Task: estimate the G0W0@r²SCAN result for α-InCl in P2_13, #198 (on the r2SCAN+rVV10 structure).
Answer: calculated smallest valence-to-conduction band separation at the same k-point 3.26 eV

Task: estimate the HSE06+D3 result for BaAl4Se7 in Pc, #7.
Answer: calculated smallest valence-to-conduction band separation at the same k-point 3.32 eV

Q: What does r²SCAN+D3 give for rhombohedral KIO3?
A: The calculated smallest valence-to-conduction band separation at the same k-point is 2.82 eV.
In the lab, KIO3 (P1) shows an optical gap of 4.02 eV (single crystal, 298 K, optical absorption edge).

Task: estimate the B3LYP result for AgGaTe2 in I-42d.
Answer: calculated smallest valence-to-conduction band separation at the same k-point 1.16 eV
As measured, it has a band gap of 1.32 eV (chalcopyrite, 300 K).

Q: What does r²SCAN0 give for Ba3Sr2Ti5O15 in C2/m?
A: The calculated smallest valence-to-conduction band separation at the same k-point is 4.49 eV.
In experiments on Ba0.6Sr0.4TiO3 (alloy, Pm-3m), the smallest direct gap is 3.55 eV (film, optical transmission).

Q: What does r²SCANh give for BaGa4Se7 in Pc, #7 (on the r2SCAN+rVV10 structure)?
A: The calculated smallest valence-to-conduction band separation at the same k-point is 2.70 eV.
Experiment gives BaGa4Se7 (Pc) a band gap of 2.73 eV.

Q: What does G0W0@PBE give for wurtzite BeO in P63mc (on the r2SCAN structure)?
A: The calculated smallest valence-to-conduction band separation at the same k-point is 10.78 eV.
When it is measured, the band gap is 10.4 eV.

Q: What does HSE06 give for LiBaB9O15 in R-3c, #167 (on the r2SCAN structure)?
A: The calculated smallest valence-to-conduction band separation at the same k-point is 7.43 eV.

Q: What does TASK give for Cs2CdGe3S8 in P2_12_12_1, #19 (on the r2SCAN+rVV10 structure)?
A: The calculated smallest valence-to-conduction band separation at the same k-point is 3.29 eV.
Experiment gives it a band gap of 3.38 eV (orthorhombic).

Task: estimate the SCAN result for Sr-åkermanite (Sr2MgSi2O7) in P-421m.
Answer: calculated smallest valence-to-conduction band separation at the same k-point 5.44 eV

Task: estimate the r²SCANh result for CsCl-type TlBr in Pm-3m.
Answer: calculated smallest valence-to-conduction band separation at the same k-point 2.80 eV
In the lab, it shows a smallest direct gap of 3.05 eV (optical).

Task: estimate the r²SCAN0 result for SnNb2O6 in C2/c, #15.
Answer: calculated smallest valence-to-conduction band separation at the same k-point 3.56 eV

Q: What does G0W0@PBE give for Na2SrGeS4 in R3c, #161 (on the r2SCAN structure)?
A: The calculated smallest valence-to-conduction band separation at the same k-point is 4.34 eV.
Measurements on Na2SrGeS4 (R3c) find a band gap of 3.8 eV (powder, optical absorption edge).

Task: estimate the r²SCAN+rVV10, corrected for spin-orbit coupling result for BeTe in F-43m, #216.
Answer: calculated smallest valence-to-conduction band separation at the same k-point 3.70 eV
In experiments on it, the smallest direct gap is 4.1 eV (zinc blende, 300 K, optical reflection).

Q: What does revPBE give for CsCdAuS2 in Cmme?
A: The calculated smallest valence-to-conduction band separation at the same k-point is 2.42 eV.

Q: What does r2SCAN give for spinel CoCr2O4 in Fd-3m?
A: The calculated smallest valence-to-conduction band separation at the same k-point is 1.57 eV.
In the lab, it shows a band gap of 2.5 eV (single crystal, 10 K, optical conductivity onset from reflectivity).

Q: What does PBEsol-1/2 give for Cs2Ba3(P2O7)2 in P212121 (on the r2SCAN structure)?
A: The calculated smallest valence-to-conduction band separation at the same k-point is 7.73 eV.

Q: What does RPBE give for cubic La2O3 in Ia-3?
A: The calculated smallest valence-to-conduction band separation at the same k-point is 3.86 eV.
Experiment gives La2O3 (C-form, Ia-3) an optical gap of 5.6 eV (film, onset of strong absorption, UV absorption edge).

Q: What does B3LYP give for AuTeI in P2_1/c, #14 (on the r2SCAN+rVV10 structure) (remark: it relaxed far from the starting structure)?
A: The calculated smallest valence-to-conduction band separation at the same k-point is 1.84 eV.
Measurements on it find an optical gap of 0.9 eV (approximate value, spectral reflectance).

Q: What does r²SCAN with spin-orbit coupling give for K2AgIn3Se6 in C2/c (on the r2SCAN+rVV10 structure)?
A: The calculated smallest valence-to-conduction band separation at the same k-point is 1.54 eV.

Task: estimate the r²SCANh result for RuIn3 in P4_2/mnm, #136.
Answer: calculated smallest valence-to-conduction band separation at the same k-point 1.21 eV

Task: estimate the G0W0@r²SCAN result for chalcopyrite AgAlSe2 (on the r2SCAN structure).
Answer: calculated smallest valence-to-conduction band separation at the same k-point 2.66 eV
As measured, it has a band gap of 2.55 eV.

Q: What does rVV10 give for LiCaAlF6 in P-31c, #163?
A: The calculated smallest valence-to-conduction band separation at the same k-point is 7.50 eV.
In experiments on it, the band gap is 12.65 eV (Li2ZrF6 type).

Q: What does HSE06 give for AlO(OH) in Pmn2_1, #31?
A: The calculated smallest valence-to-conduction band separation at the same k-point is 7.88 eV.

Q: What does B3LYP give for Na2ZnGe2S6 in Cc (on the r2SCAN structure) (remark: it relaxed far from the starting structure)?
A: The calculated smallest valence-to-conduction band separation at the same k-point is 3.77 eV.
In the lab, it shows a band gap of 3.25 eV.

Task: estimate the HISS result for cubic Sc2O3 in Ia-3 (on the r2SCAN structure).
Answer: calculated smallest valence-to-conduction band separation at the same k-point 6.62 eV
As measured, it has a band gap of 6.0 eV (approximate).

Task: estimate the HSEsol result for Rb(H2SeO3)(HSeO3) in P2_12_12_1, #19.
Answer: calculated smallest valence-to-conduction band separation at the same k-point 5.76 eV
In experiments on Rb(H2SeO3)(HSeO3) (P212121), the optical gap is 4.84 eV (single crystal, 293 K, optical absorption edge).

Task: estimate the CAM-B3LYP result for monoclinic SrAl2O4 (on the r2SCAN structure).
Answer: calculated smallest valence-to-conduction band separation at the same k-point 9.22 eV
When SrAl2O4 (P21) is measured, the band gap is 6.5 eV.

Task: estimate the optB88-vdW result for chalcopyrite AgGaSe2.
Answer: calculated smallest valence-to-conduction band separation at the same k-point 0.11 eV
Experimentally, it has a band gap of 1.79 eV (single crystal, 80 K, optical absorption edge).

Task: estimate the r²SCANh result for K2Si2O5 in Cc, #9.
Answer: calculated smallest valence-to-conduction band separation at the same k-point 5.96 eV

Q: What does r²SCAN, corrected for spin-orbit coupling give for CsInTe2 in C2/c, #15?
A: The calculated smallest valence-to-conduction band separation at the same k-point is 1.65 eV.

Q: What does r2SCAN give for α-V2O5 in Pmmn, #59?
A: The calculated smallest valence-to-conduction band separation at the same k-point is 2.36 eV.
In the lab, it shows a smallest direct gap of 2.3 eV (powder, diffuse reflectance).